First-principles data

MgCdGaAl3O8 in R3m, No. 160 by GGA-PBEsol -> E_f -2.59 eV atom⁻¹
Ta2O5 in Pmmn, +2% biaxial strain in the (100) plane, other dimensions held by GGA-PBE -> energy difference ΔE with respect to the unstrained lattice 13.48 meV atom⁻¹, mean in-plane normal stress in the tension-positive convention 7.428 GPa
HfTiSe4 (hafnium titanium selenide) in P-4m2, No. 115 by GGA-PBEsol -> E_f -0.90 eV atom⁻¹
Ru-Ni-Cu-Al compound Ru3NiCuAl3 in Amm2, No. 38, +0.5% biaxial strain in the (001) plane by GGA-PBE -> d_max from Ru to its first coordination shell 3.033 Å, ε⊥ (normal to the (001) plane) -0.361 %
Nb-W compound NbW2 in Fmmm, No. 69, +0.8% biaxial strain in the (001) plane by GGA-PBE -> d_max from Nb to its first coordination shell 2.813 Å, ε⊥ (normal to the (001) plane) -0.763 %
GeBi2Sb2Te7 in P-3m1, No. 164, +3% uniaxial strain along [11-20], other dimensions held by rev-vdW-DF2 -> ⟨dNN⟩ 3.060 Å, shortest Te–neighbor distance in the first coordination shell 3.014 Å, d_max from Te to its first coordination shell 3.286 Å
In4PAs3 in P-43m, No. 215, -0.8% uniaxial strain along [111] by PET-OMAD-S (machine-learned potential) -> minimum optical phonon frequency ω_min at the Γ point (imaginary modes negative) 50.79 cm-1
ScAu2FeO4 in C2/m, -1% biaxial strain in the (001) plane by PBE0 -> largest local magnetic moment (spin contribution) 4.202 μB
TaTi3Si3Ge in Pm by PET-MAD-S 1.6 (machine-learned potential) -> E_f -0.44 eV atom⁻¹
Pb2ZrTiO6 in Amm2 by GGA-PBEsol -> mean atomic volume 13.5 Å³ per atom
SnGe5N8 in R-3m, No. 166, -0.8% biaxial strain in the (11-20) plane by PBE+D3(BJ) (remark: doubtful) -> hole eff. mass (directional harmonic avg.) 1.025 m₀
TaNbN2 (tantalum niobium nitride) in Pmm2, No. 25 by r²SCAN -> near-Fermi-level density of states (DOS, window half-width ≈ 0.2 eV) 0.040 states/eV per atom
Li3TaO4 (lithium tantalum oxide) in Pmn21, No. 31 by GGA-PBE -> mean atomic volume 11.6 Å³ per atom; vs measured: Li3TaO4 (C2/c): volume 9.43 Å³/atom (293 K, diffraction)
HfSnS2Se2, two-dimensional (2D) nanosheet, on the lattice of TiSnS2Se2 by HSE (remark: doubtful: this k-mesh is coarse for a metal) -> electron work function 6.10 eV
beta-Sn3N4 in P63/m, +2% uniaxial strain along [0001] by CHGNet 0.3.0 (machine-learned potential) -> mean atomic volume 17.6 Å³ per atom
Sc4YN5 in R-3m by GGA-PBEsol -> mean atomic volume 11.8 Å³ per atom